Calculated properties

InGaN₂ (P3m1), ε = -1.5% along [11-20], all other strain components zero / LAK / calculated lowest direct band-gap energy E_dir: 1.017 eV; vs lab value: In0.5Ga0.5N (alloy, wurtzite, P63mc): band gap 1.75 eV (film, 295 K, optical absorption)
ScInN₂ (P4/mmm), at a pressure of 6 GPa / DFT-PBEsol / calculated lowest direct band-gap energy E_dir: 0.975 eV
magnesium oxide (MgO) (P4/nmm) / PBEsol+D3 / calculated lowest direct band-gap energy E_dir: 1.603 eV; vs lab value: MgO (Fm-3m): band gap 7.8 eV (direct)
ScIn₂GaO₆ (R3) / DFT-PBE / calculated lowest direct band-gap energy E_dir: 2.620 eV
Al₃V₃N₈ (Pm), (100) plane strained biaxially by +1.5% / DFT-PBEsol / calculated lowest direct band-gap energy E_dir: 0.652 eV
Na₃SI (Pm-3m), initialized in Pm-3m symmetry / DFT-PBEsol / calculated lowest direct band-gap energy E_dir: 2.374 eV
SnGeSi₄ (Imm2), (001) plane strained biaxially by +0.5% / DFT-PBEsol / calculated lowest direct band-gap energy E_dir: 0.205 eV
SiGe (Pmma) / DFT (LDA) / calculated lowest direct band-gap energy E_dir: 0.499 eV
WSTe (P-6m2), -2.4% biaxial strain in the (0001) plane / TPSS (remark: doubtful: the gap is so narrow that the bands may be crossed or inverted) / calculated lowest direct band-gap energy E_dir: 0.560 eV
nickel stannate (NiSnO₃) (R3c) / mBJ / calculated lowest direct band-gap energy E_dir: 2.289 eV
MnSiN2 (Pna21) / PBE0 / calculated lowest direct band-gap energy E_dir: 5.128 eV / maximum spin magnetic moment on a single atom: 4.394 μ_B
thallium chloride (TlCl) (Fm-3m) / rSCAN / calculated lowest direct band-gap energy E_dir: 2.578 eV; vs lab value: TlCl (Pm-3m): smallest direct gap 3.42 eV
Cd₂SnGeO₆ (R3), at a pressure of 4 GPa / DFT-PBEsol / calculated lowest direct band-gap energy E_dir: 1.536 eV
KYTi2O6 (Amm2) / DFT-r2SCAN / calculated lowest direct band-gap energy E_dir: 3.119 eV
Ge₅Si₃ (Cm), ε = +4.5% along [100], all other strain components zero / DFT-PBEsol (remark: doubtful: the gap is so narrow that the bands may be crossed or inverted) / calculated lowest direct band-gap energy E_dir: 0.390 eV
Al₆P₄AsSb (Cm) / PBE+D4 / calculated lowest direct band-gap energy E_dir: 0.801 eV
B4 magnesium sulfide, (0001) plane strained biaxially by -1.6% / PBE0@PBE / calculated lowest direct band-gap energy E_dir: 5.344 eV
InAlB₂N₄ (Pm), ε_biax = +3% in the (010) plane, all other strains zero / HSE06@PBE / calculated lowest direct band-gap energy E_dir: 1.503 eV
SnSSe (Cm) / rVV10 / calculated lowest direct band-gap energy E_dir: 0.716 eV
Pb₂HfSnO₆ (P4/mmm) / DFT-HSE06 / calculated lowest direct band-gap energy E_dir: 3.599 eV
GeSiC₂ (R3m) / RPBE / calculated lowest direct band-gap energy E_dir: 2.117 eV
SnGe2Si2 (Cm), +1.5% biaxial strain in the (001) plane / DFT-PBE / calculated lowest direct band-gap energy E_dir: 0.459 eV
HfZrSn₂S₈ (P3m1) / PBE+D3(BJ) / calculated lowest direct band-gap energy E_dir: 1.571 eV
Sc₄InN₅ (Immm) / DFT (LDA) / calculated lowest direct band-gap energy E_dir: 0.658 eV
In₂GaAlAs₄ (Pm) / r²SCANh / calculated lowest direct band-gap energy E_dir: 0.829 eV
Mg₃Pb₃Zn₂S₈ (C2/m) / HSE06@PBE / calculated lowest direct band-gap energy E_dir: 2.046 eV
Ga₄PAs₃ (Amm2) / GW (G0W0@PBE) / calculated lowest direct band-gap energy E_dir: 1.528 eV; vs lab value: Ga4PAs3 (alloy, F-43m): band gap 1.72 eV (film, photoluminescence)
Al4PAs3 (Pmm2), +3% biaxial strain in the (001) plane, other dimensions held / HSE06@PBE / calculated lowest direct band-gap energy E_dir: 2.020 eV
sodium magnesium fluoride (NaMgF₃) (Pm-3m) / GW (G0W0@PBE) / calculated lowest direct band-gap energy E_dir: 10.88 eV
tantalum pentoxide (Ta₂O₅) (Cmmm), (001) plane strained biaxially by +1.5% / SCAN / calculated lowest direct band-gap energy E_dir: 3.173 eV; vs lab value: unstrained Ta2O5 (Amm2): band gap 4.0 eV (powder, diffuse reflectance)
MgCdTi₂O₆ (R3), uniaxially strained by +2.4% along [1-100] / DFT-PBEsol / calculated lowest direct band-gap energy E_dir: 3.187 eV
Ga₆Te₃Se₂S, nanosheet, under an in-plane biaxial strain of +2% / DFT (LDA) / calculated lowest direct band-gap energy E_dir: 1.231 eV